Ag₃Pd₅ [Fmmm], (110)-oriented surface, 6.8 Å film; DFT-r2SCAN; surface energy σ 1.30 J/m²
Hf2Ta3Nb2C7 [I4mm], N substituting for C (site 6 of 7), 2.86% N; DFT-r2SCAN; D(E) averaged from about 0.4 eV below to about 0.4 eV above EF 0.288 states/eV per atom
In₅CuY [P4/mmm]; DFT-r2SCAN; D(E) averaged from about 0.4 eV below to about 0.4 eV above EF 0.394 states/eV per atom
TaNb2Si2 [P4/mbm], (100) surface, 10.0 Å film; PET-OMat-S (machine-learned potential); surface energy σ 2.45 J/m²
La2Y2Hf3 [Amm2]; r2SCAN+SOC (remark: doubtful: it includes the strain energy of another functional's geometry); E_f 0.18 eV per atom
Al₄Ir₃ [R-3m], (0001)-oriented surface, 6.7 Å film; DFT-HSE06; calculated band gap 0.00 eV
GaCoRhNb [F-43m], (110)-oriented surface, 4.3 Å film; DFT-HSE06; calculated band gap 0.00 eV
Li6S2Se [I4/mmm], (101) surface, 7.9 Å film; PET-OMat-S (machine-learned potential); surface energy σ 0.42 J/m²
Zn₂Cu₉Ge [P4/mmm], neutral Zn-on-Ge antisite defect (Zn_Ge), 48-atom cell; DFT-r2SCAN; average outward displacement of the defect's nearest neighbors -0.003 Å; maximum host-atom displacement 0.030 Å
Bi1 Ir2 O6 [P-31m], neutral bismuth on the iridium site, vs. pure elements, 27 atoms/cell; DFT-HSE06 (remark: not the ground state; doubtful: it includes the strain energy of another functional's geometry); formation enthalpy -0.62 eV
ordered InAs₀.₅Sb₀.₅ [Pmc2₁], neutral Sb-site vacancy (V_Sb), 32-atom cell; DFT-r2SCAN (remark: doubtful: the moment doesn't fit the electron count, so bands are partly filled on this k-mesh); calculated widest gap in the density of states around EF 0.277 eV; calculated E_gap (HOMO-LUMO) 0.000 eV [expt.: InAs0.5Sb0.5 (alloy, zinc blende, F-43m): band gap = 0.11 eV (film, 5 K, magneto-infrared transmission)]
GaHg₂CuSe₄ [I-42m], Cd-on-Hg substitution (Cd_Hg), 1 in 8; DFT-PBEsol; substitution energy -0.69 eV
MgSr₂S₃ [P-3m1], neutral Li interstitial defect (Liᵢ), 24-atom cell, from the pure elements; DFT-r2SCAN; formation enthalpy 1.72 eV
NiCo [Pnma], (001)-oriented surface, 9.9 Å film; DFT-HSE06 (remark: doubtful); D(E) averaged from about 0.2 eV below to about 0.2 eV above EF 0.242 states/eV per atom; spin polarisation in the vicinity of the Fermi level 10.64 %
V₂MgCl₆ [C2/m], 2D sheet, 2 layers; DFT-r2SCAN (remark: not the ground state); magnetic moment per atom 0.67 μ_B/atom
Si₅C [P2/m], neutral Si-site vacancy (V_Si) (site 5 of 5), 48-atom cell; GFN1-xTB (tight binding); D(E) averaged from about 0.4 eV below to about 0.4 eV above EF 0.190 states/eV per atom